DFT results

[PBEsol] vanadium molybdenum nitride (VMoN2) [Imm2] (remark: without LO-TO splitting): ω_max(Γ) = 643 cm⁻¹
[PET-OMAD-S (machine-learned potential)] CO4Zr [I41/amd] (remark: without LO-TO splitting): ω_max(Γ) = 980 cm⁻¹
[PET-OMAD-S (machine-learned potential)] indium gallium antimonide (In3GaSb4) [P-43m] (remark: without LO-TO splitting): ω_max(Γ) = 191 cm⁻¹
[PBEsol] LiInSe2 [R-3m] (remark: without LO-TO splitting): ω_max(Γ) = 270 cm⁻¹
[PBEsol] Al2As2GaP [P3m1] (remark: without LO-TO splitting): ω_max(Γ) = 420 cm⁻¹
[PET-OMAD-S (machine-learned potential)] In2PSb [P3m1] (remark: without LO-TO splitting): ω_max(Γ) = 289 cm⁻¹
[PBEsol] layered LiO2Rh (remark: without LO-TO splitting): ω_max(Γ) = 506 cm⁻¹
[LDA] fluorite-type LuH2 [Fm-3m] (remark: without LO-TO splitting): ω_max(Γ) = 1231 cm⁻¹ [measured: highest zone-centre phonon = 1200 cm⁻¹ (powder, Raman spectroscopy)]
[r2SCAN] cubic ReO3 [Pm-3m] (remark: without LO-TO splitting): ω_max(Γ) = 709 cm⁻¹
[MACE-MPA-0 (machine-learned potential)] zirconium tungsten aluminum carbide (ZrWAlC) [P63mc] (remark: without LO-TO splitting): ω_max(Γ) = 470 cm⁻¹
[PBEsol] CaCu2Si2 [I4/mmm] (remark: without LO-TO splitting): ω_max(Γ) = 406 cm⁻¹
[MACE-MPA-0 (machine-learned potential)] silver zinc nitride (AgZnN) [F-43m] (remark: without LO-TO splitting): ω_max(Γ) = 146 cm⁻¹